First-principles data

Calculations on a sheet of GeSe (uniaxial strain of +1.6% in the sheet plane, transverse to the shortest primitive vector) with PBE (remark: doubtful) yield an ionization potential (IP) of 6.0 eV.
Calculations on NaLiS₂ (space group P6₃/mmc) with PBEsol (remark: doubtful) yield a mean high-frequency relative permittivity of 4.515.
With GFN1-xTB (tight binding), we obtain for Ge₅C₃ (space group P3m1) (remark: doubtful: this method may have relaxed the cell to another structure than the given one) a volume per atom of 17 Å^3/atom.
Calculations on HfNb₅N₆ (space group Cmmm) with WC yield a ΔE_f of -1.5 eV atom⁻¹.
With LDA, we obtain for Ti₂CuAl (space group P4/mmm) ((001) in-plane biaxial strain of -0.5%) an electronic density of states near the Fermi level (within about 0.2 eV) of 1.002 states/eV per atom.
With SCAN, we obtain for GaN (space group Fm3̄m) (at the lattice parameters of ScN) an electronic density of states near the Fermi level (within about 0.2 eV) of 0.173 states/eV per atom and an avg. Fermi velocity v_F of 2.683 10⁵ m/s.
Calculations on a sheet of MoS₂ (uniaxial strain of +1.5% in the sheet plane, transverse to the shortest primitive vector) with PBE yield an electron affinity of 4.3 eV.
Calculations on TaCr₄C₅ (space group R3̄m) with PET-OMat-S (machine-learned potential) yield a volume per atom of 9 Å^3/atom.
With rVV10, we obtain for YBaPI2 (space group P-6m2) (at 6 GPa) a volume per atom of 37 Å^3/atom.
Calculations on BaSnHf₂O₆ (space group Pmm2) ((001) in-plane biaxial strain of +1.6%) with r2SCAN (remark: doubtful) yield an average electron effective mass of 0.94 m₀.
Calculations on CrSb₂ (space group Fdd2) with r2SCAN yield a net magnetic moment μ of 0.0 μ_B/atom. In the lab, CrSb2 (I4/mcm) shows a saturation moment per atom of 0.4 μB (saturation moment).
With r2SCAN, we obtain for CsO₃Cl (space group Pnma) ((001) in-plane biaxial strain of +2.4%) a first-shell Cs bond distance (max.) of 3.397 Å.